{"formula": "C4N5S3", "sg": "P-1", "experimental value": "volume 14.26 Å³/atom (293 K, diffraction)", "xc": "DFT-LDA", "volume [Å³ per atom]": 12.4}
{"formula": "Cu2InAlO4", "sg": "P2/m", "case": "at 1.5 GPa", "xc": "GGA-PBEsol", "volume [Å³ per atom]": 11.6}
{"formula": "NbCrB2", "sg": "Amm2", "xc": "GGA-PBEsol", "volume [Å³ per atom]": 9.7}
{"formula": "tetragonal CoNi2AuIn2", "sg": "P-4m2", "xc": "GGA-PBEsol", "remark": "not the ground state", "volume [Å³ per atom]": 15.3}
{"formula": "trigonal Pt2ZnGe2", "sg": "P-3m1", "case": "at p = 8 GPa", "xc": "r²SCAN", "volume [Å³ per atom]": 16.0}
{"formula": "LaVSe4", "sg": "I41/a", "xc": "GGA-PBEsol", "volume [Å³ per atom]": 26.2}
{"formula": "trigonal Ta2HfS2Se4", "sg": "P3m1", "case": "at p = 1 GPa", "xc": "rev-vdW-DF2", "volume [Å³ per atom]": 22.0}
{"formula": "orthorhombic SiCl2F3I", "sg": "Cmce", "xc": "r²SCAN+D4+SOC", "volume [Å³ per atom]": 22.6}
{"formula": "tetragonal LaNd2SnO", "sg": "P4/mmm", "case": "(001) plane strained biaxially by -2%", "xc": "HSE", "volume [Å³ per atom]": 24.2}
{"formula": "Fe2PtNi9", "sg": "Cmmm", "case": "+3% uniaxial strain along [001]", "xc": "EAM (force field)", "volume [Å³ per atom]": 11.2}
{"formula": "monoclinic Hf4N5", "sg": "C2/m", "xc": "HSE", "volume [Å³ per atom]": 12.7}
{"formula": "LiIn2Se3I", "sg": "Cm", "xc": "r²SCAN", "volume [Å³ per atom]": 30.5}
{"formula": "MgTiCl6", "sg": "P3", "xc": "PET-OMAD-S (machine-learned potential)", "volume [Å³ per atom]": 23.3}
{"formula": "Mo8Ni", "sg": "I4/mmm", "xc": "SevenNet-0 (machine-learned potential)", "volume [Å³ per atom]": 15.4}
{"formula": "orthorhombic Hf4Fe4Cu2Rh2AlIn3", "sg": "Fmm2", "case": "(001) plane strained biaxially by +1%", "xc": "GGA-PBEsol", "volume [Å³ per atom]": 15.2}
{"formula": "tetragonal Hf2VW3", "sg": "P4/mmm", "xc": "HSE", "volume [Å³ per atom]": 17.1}